Calculated properties

crystal & space group & case & observed & method & atomic volume [Å^3/atom] \\
\hline
cubic RuMn & Pm-3m, cubic & - & - & DFT (PBEsol) & 12.8 \\
tetragonal HgPb4S4Te & I4/m, tetragonal & - & - & DFT (PBEsol) & 26.2 \\
orthorhombic Ni6PdIr2Pt3 & Pmm2, orthorhombic & - & - & DFT (PBEsol) & 12.6 \\
cubic Laves phase W2Hf & - & - & volume 18.23 Å³/atom (diffraction) & r²SCAN-L & 18.3 \\
Mg2SnSiN4 & I-4 & -4.5% biaxial strain in the (001) plane & - & vdW-DF2 & 12.3 \\
trigonal MgBa2Sb2 & P-3m1, trigonal & - & - & HSE12 & 38.9 \\
LaYbH2O4 & Pm & -0.8% biaxial strain in the (100) plane & - & r2SCAN meta-GGA & 11.6 \\
tetragonal SnIn2MgN4 & I-42m, tetragonal & - & - & r2SCAN meta-GGA & 14.8 \\